Simulation summary

TiP2O6F2 (P-3m1) (-1.5% biaxial strain in the (0001) plane) was studied in r²SCAN+D3(BJ), where its calculated bandgap energy equals 2.89 eV. Within optPBE-vdW, BaPtGe3 (I4mm) is found to have a calculated bandgap energy of 0.00 eV. Within HSE06+D3, CuC2NH2Br (P-1) is found to have a calculated bandgap energy of 2.21 eV. Within HSE06, Y2ScInN4 (Cmmm) (at 2.5 GPa) is found to have a calculated bandgap energy of 1.91 eV. Within HSEsol, WPtNi (I4mm) is found to have a calculated bandgap energy of 0.00 eV. Within HSE06, Lu2AuCuGe2 (P3m1) (on the lattice of Y2AuCuGe2) is found to have a calculated bandgap energy of 0.00 eV. RbPbIrH6 (P3m1) was studied in r²SCAN, where its calculated bandgap energy equals 2.28 eV. BaMg2N2 (P-3m1) was studied in N12, where its calculated bandgap energy equals 0.83 eV. Within evGW@r²SCAN, Sr2IrH5 (I4mm) (+3.6% [001] uniaxial strain) is found to have a calculated bandgap energy of 1.98 eV. Within HSE06+D3(BJ), γ-InSe (R3m) (at 6 GPa) is found to have a calculated bandgap energy of 1.43 eV. Measurements on InSe (R3m) at ambient pressure find a band gap of 1.22 eV (modulated reflectance at room temperature). Within ωB97X, Ba5AsP7 (Cm) (keeping the Ca5AsP7 lattice) is found to have a calculated bandgap energy of 5.22 eV. Ag4CaAs2 (R-3m) was studied in HSE12s+SOC, where its calculated bandgap energy equals 0.00 eV. Within HSE06, SmSb2O4Br (P4/mmm) is found to have a calculated bandgap energy of 0.00 eV. Within N12, Ga2AlNP2 (Imm2) (-1% equibiaxial strain in (001)) is found to have a calculated bandgap energy of 0.43 eV. Within HSE06, In3Ga2P2Sb3 (C2) (-1.6% equibiaxial strain in (010)) is found to have a calculated bandgap energy of 0.87 eV. Within LAK, RbCsI2S6 (Pm) is found to have a calculated bandgap energy of 1.60 eV.